Simulation summary

Formula, Symmetry, System, Functional, Remark, Result, lab value
ilmenite MnCoO3, -, -, HSE06, -, calculated band gap 2.48 eV, -
Zn2Si, Fm-3m, -, PET-MAD-S 1.6 (machine-learned potential), -, lowest optical phonon at the zone centre (negative if imaginary) 128.8 cm⁻¹, -
Ta3TiN4, P-6m2, -, LDA, -, calculated band gap 0.00 eV, -
Al3MoTi4, I4/mmm, -, PBEsol, without LO-TO splitting, highest zone-center phonon 349 cm⁻¹, -
Mo2W, P-1, +1.5% (010) biaxial strain, HISS, -, calculated band gap 0.00 eV, -
ZrSc3, P-6m2, -, r2SCAN, -, formation energy 0.00 eV per atom, -
Sn2LaGe2, P-3m1, -, r2SCAN, -, density 6.448 g/cm³; mean distance to the nearest neighbour 2.838 Å; lattice constant a 4.843 Å; lattice constant c 6.612 Å; mean distance from the Sn site to its 4 nearest neighbours 2.816 Å, -
ordered Sn0.25Si0.5Ge0.25, Imm2, -, HSE06, -, volume 24.0 Å³ per atom, -
Al4HfSc, F-43m, -, PET-OMat-S (machine-learned potential), -, formation energy -0.46 eV per atom, -
Cd4ZnSSe4, Imm2, -, HSE06, doubtful: it includes the strain energy of another functional's geometry, formation energy -0.76 eV per atom, -
Y2MgGeO6, R-3, -, PBEsol, without LO-TO splitting, highest zone-center phonon 710 cm⁻¹, -
FeCs2F5, P4/mmm, -, r2SCAN, -, highest zone-centre vibration of the computed cell 522.7 cm⁻¹; largest spin moment on one atom 4.122 μB, -
ordered Cd0.75Mg0.25S, Amm2, -, PET-OMat-S (machine-learned potential), -, mean lattice thermal conductivity at 300 K 8.551 W/(m K); mean lattice thermal conductivity at 300 K with a single isotope of each element 8.808 W/(m K), -
Re4TiSc, F-43m, same cell size and shape as ScTiMn4, r2SCAN, -, lowest optical phonon at the zone centre (negative if imaginary) 115.0 cm⁻¹, -
KGeSb, P3m1, -, LDA, -, volume 29.7 Å³ per atom, -
LuZnRbBr6, P312, -, RS-DDH, -, calculated band gap 6.00 eV, -
Ga2In2PAs3, P3m1, uniaxial strain ∥ [0001]: +1.2%, HSE06, -, calculated band gap 0.49 eV, -
AgInTe2, R3m, -, PET-MAD-S 1.6 (machine-learned potential), without LO-TO splitting, highest zone-center phonon 186 cm⁻¹, AgInTe2 (I-42d): highest zone-centre phonon = 168 cm⁻¹ (far-infrared reflectivity)
Sr4MnPdO6, C2/m, -, PET-OMat-S (machine-learned potential), doubtful: the cell and its end members may not have kept one structure, energy of mixing from Sr2MnO3 and Sr2PdO3 in the Immm structure -29.96 meV/atom, -
zinc monoselenide, -, uniaxial strain ∥ [110]: -0.5%, PBEsol, -, "energy relative to the unstrained cell 0.173 meV/atom; uniaxial stress, positive in tension -0.399 GPa", -
RhYC2, Amm2, -, OFR2, doubtful, mean Fermi velocity 3.465 10⁵ m/s, -
ZnMg2N2, C2/m, -, optB88-vdW, -, electron effective mass 0.16 electron masses, -
alpha-stannous sulfide, -, -, LDA, doubtful: it relaxed to a cell whose proportions differ from the given one's by over 8%; without LO-TO splitting, highest zone-center phonon 274 cm⁻¹, -
La2ZnN2, I4/mmm, -, PBEsol, -, volume 17.5 Å³ per atom, -
Ga2Ag2SSe3, C2, -, PET-OMat-S (machine-learned potential), -, formation energy -0.47 eV per atom, -
CuRb3I2, Immm, -, PBEsol, -, transverse speed of sound in a polycrystal 1.185 km/s; elastic Debye temperature 109.4 K, -
BeKSb, P63/mmc, -, r2SCAN, -, electron effective mass 0.49 electron masses, -
PbSn5O8, P-1, -, r2SCAN+rVV10, -, volume 16.7 Å³ per atom, -
B2 AlIr, -, +1.5% (110) biaxial strain, r2SCAN+rVV10, -, volume 13.6 Å³ per atom, -
Ba2GeI6, R-3m, -, rVV10, -, hole mass (harmonic mean over directions) 1.388 m_e; shear modulus (Hill average) 6.32 GPa; Young's modulus (Hill average) 16.56 GPa; elastic constant C11 24.66 GPa; elastic constant C12 8.99 GPa, -
BiCoMgK3O6, C2, -, HSE06, -, volume 13.6 Å³ per atom, -
AgCs3Te, P63/m, uniaxial strain ∥ [0001]: -1.5%, LDA, doubtful, density of states within about 0.2 eV of the Fermi level 0.356 states/eV per atom, -